First-principles data

PBE predicts that WTi₃ [No. 166] has a density of states within about 0.2 eV of the Fermi energy of 1.809 states/eV per atom and an average electron speed at the Fermi level of 2.759 10⁵ m/s.

r2SCAN+rVV10 gives FeBC [No. 186] (biaxial ε∥ = +1%, (11-20) plane) a density of states within about 0.2 eV of the Fermi energy of 0.163 states/eV per atom, a spin polarization near EF of -54.53 % and a highest spin magnetic moment among all atomic sites of 2.930 μB.

vdW-DF-C09 predicts that CuScZr₂ [No. 25] (at p = 6 GPa) has a density of states within about 0.2 eV of the Fermi energy of 1.304 states/eV per atom.

optB86b-vdW gives SiZrN2 [P4/mmm] a density of states within about 0.2 eV of the Fermi energy of 0.417 states/eV per atom and an average electron speed at the Fermi level of 7.271 10⁵ m/s.

PBE gives HfWTi₂Si₄ [No. 6] (+2% strain along the [010] axis, no transverse cell relaxation) a density of states within about 0.2 eV of the Fermi energy of 0.613 states/eV per atom.

LDA (VWN) gives WTiP₂I₂ [No. 187] a density of states within about 0.2 eV of the Fermi energy of 1.418 states/eV per atom.

PBE gives Pb₂NbSnO₆ [No. 225] a density of states within about 0.2 eV of the Fermi energy of 0.422 states/eV per atom.

PBE gives CsCl-type TiRh a density of states within about 0.2 eV of the Fermi energy of 1.440 states/eV per atom and an average electron speed at the Fermi level of 3.410 10⁵ m/s.

revPBE predicts that KLaSn2S6 [P4/mmm] has a density of states within about 0.2 eV of the Fermi energy of 0.166 states/eV per atom.

LDA predicts that YRe₂SiC [No. 63] has a density of states within about 0.2 eV of the Fermi energy of 0.431 states/eV per atom.

LDA gives Cr2Tl [I4/mmm] (+1.5% uniaxial strain along [001], other dimensions held) a density of states within about 0.2 eV of the Fermi energy of 0.936 states/eV per atom and an average electron speed at the Fermi level of 3.042 10⁵ m/s.

PW91 gives a 2D slab of NbMoS₃Se (isotropic in-plane strain of -1%) a density of states within about 0.2 eV of the Fermi energy of 0.623 states/eV per atom.

PBE predicts that TiNiAl₂ [No. 26] (+3% equibiaxial strain in (100), other strain components zero) has a density of states within about 0.2 eV of the Fermi energy of 0.848 states/eV per atom, a total energy per atom referenced to zero strain of 20.32 meV per atom and an avg. in-plane stress (+ = tension) of 6.963 GPa.

Experiment gives Pb (Fm-3m) a plasma energy of 7.36 eV (Drude fit by eye to infrared optical constants). PBEsol predicts that fcc Pb has a density of states within about 0.2 eV of the Fermi energy of 0.493 states/eV per atom, an average electron speed at the Fermi level of 14.25 10⁵ m/s, a Drude ħω_p (rms average over x, y and z) of 9.467 eV and a ρ × λ (directional average) of 8.004 10⁻¹⁶ Ω m².

LDA gives PtAu [No. 221] a density of states within about 0.2 eV of the Fermi energy of 0.710 states/eV per atom and an average electron speed at the Fermi level of 4.585 10⁵ m/s.

r2SCAN predicts that hexagonal WN [No. 187] (biaxial ε∥ = +1%, (0001) plane) (remark: doubtful: the k-mesh, or the interpolation on it, may be too coarse) has a density of states within about 0.2 eV of the Fermi energy of 0.492 states/eV per atom.

optB88-vdW predicts that B2 SiRu has a density of states within about 0.2 eV of the Fermi energy of 0.143 states/eV per atom.

PBE+D3 predicts that InGa2As2Sb [P3m1] (+1% biaxial strain in the (10-10) plane) (remark: doubtful) has a density of states within about 0.2 eV of the Fermi energy of 0.025 states/eV per atom.

optB88-vdW predicts that Pt₄SiGe₃ [No. 6] has a density of states within about 0.2 eV of the Fermi energy of 0.264 states/eV per atom.

PBEsol gives TaInS2 [P63/mmc] a density of states within about 0.2 eV of the Fermi energy of 0.401 states/eV per atom.

revTPSS predicts that WSe3 [Pm-3m] has a density of states within about 0.2 eV of the Fermi energy of 0.735 states/eV per atom.

LDA gives HfSnSe₄ [No. 10] (using the HfPtSe₄ cell parameters) a density of states within about 0.2 eV of the Fermi energy of 0.151 states/eV per atom.

PBE gives WNb₃ [No. 123] (using the WMo₃ cell parameters) a density of states within about 0.2 eV of the Fermi energy of 0.972 states/eV per atom, an average electron speed at the Fermi level of 6.088 10⁵ m/s, a VRH shear modulus G of 61.22 GPa, a VRH Young's modulus of 171.6 GPa, a C11 of 367.3 GPa and a C12 of 272.8 GPa.

PBE gives ZrVN2 [P4/mmm] (+2.25% uniaxial strain along [110]) a density of states within about 0.2 eV of the Fermi energy of 0.728 states/eV per atom, an average electron speed at the Fermi level of 3.900 10⁵ m/s, a spin polarization near EF of 43.49 % and a highest spin magnetic moment among all atomic sites of 1.075 μB.